Task: estimate the DFT-PBE result for ScGaAl2N4 (Pm) (under biaxial strain of -1.6% in the (001) plane) (remark: doubtful).
Answer: hole effective mass (harmonic mean over directions) 1.388 m_e

Task: estimate the GFN1-xTB (tight binding) result for TiSi3C4 (P3m1).
Answer: lowest optical phonon frequency at Γ (imaginary shown as negative) 106.0 1/cm

Q: What does DFT-PBEsol give for Ga4NAs3 (P3m1)?
A: The average volume per atom is 19.8 Å3/atom.

Q: What does DFT-PBE give for NbO2 (I41/a) (-2.4% [001] uniaxial strain) (remark: doubtful: the gap is so narrow that the bands may be crossed or inverted)?
A: The calculated minimum direct band gap is 0.544 eV.

Task: estimate the DFT-PBEsol result for spinel CuCrTiS4 (Imma) (under biaxial strain of +0.5% in the (100) plane).
Answer: calculated band gap 0.00 eV

Q: What does DFT-r2SCAN give for NaMn4SbO7 (Cmc21)?
A: The net magnetic moment μ is 0.00 μ_B/atom.

Task: estimate the GW (G₀W₀@PBE) result for cubic BaSnO3 (initialized in Pm-3m symmetry).
Answer: calculated minimum direct band gap 2.543 eV
When BaSnO3 (Pm-3m) is measured, the smallest direct gap is 3.57 eV (cubic perovskite, single crystal, 300 K, STEM-EELS).

Task: estimate the revPBE result for In2CuSn (P3m1).
Answer: density of states within about 0.2 eV of the Fermi energy 0.480 states/eV per atom and average band velocity magnitude at EF 8.737 10⁵ m/s

Q: What does revPBE give for NaCrO2 (C2/m)?
A: The calculated band gap is 1.73 eV.

Q: What does PBE+D3(BJ) give for AgScOSe (Pmm2) (at the lattice parameters of AgAlOSe) (remark: doubtful)?
A: The density of states within about 0.2 eV of the Fermi energy is 0.216 states/eV per atom.

Q: What does PET-OMat-S (machine-learned potential) give for Y2C3 (I-43d) ([111] axis strained by -1.5%, remaining dimensions unchanged)?
A: The E_strained − E_unstrained is 1.157 meV atom⁻¹ and the uniaxial tensile stress (negative in compression) is -2.887 GPa.

Q: What does PBE+D3(BJ) give for InTe (P-6m2) (+1.5% biaxial strain in the (0001) plane)?
A: The average volume per atom is 35.3 Å3/atom.
Experimentally, unstrained InTe (Fm-3m) has a volume of 29.22 Å³/atom (diffraction).

Task: estimate the DFT-PBEsol result for LuScInN3 (Imm2).
Answer: hole effective mass (harmonic mean over directions) 0.599 m_e, shear modulus (VRH average) 118.8 GPa, E_VRH 294.9 GPa, νH 0.241 and vL (polycrystal) 6.418 km/s

Task: estimate the DFT-PBEsol result for CoSbO4 (I-4m2) ((100) in-plane biaxial strain of +1.6%, no out-of-plane cell relaxation).
Answer: density of states within about 0.2 eV of the Fermi energy 0.402 states/eV per atom, spin polarization around the Fermi energy -55.15 %, E_strained − E_unstrained 6.618 meV atom⁻¹ and average in-plane stress (tensile positive) 5.234 GPa

Q: What does PET-OMat-S (machine-learned potential) give for Cs2Au2Br5Cl (Fmm2) (+1.5% biaxial strain in the (001) plane)?
A: The average volume per atom is 37.8 Å3/atom.

Q: What does CHGNet 0.3.0 (machine-learned potential) give for W2O3S3 (Cmmm)?
A: The bulk modulus is 103 GPa.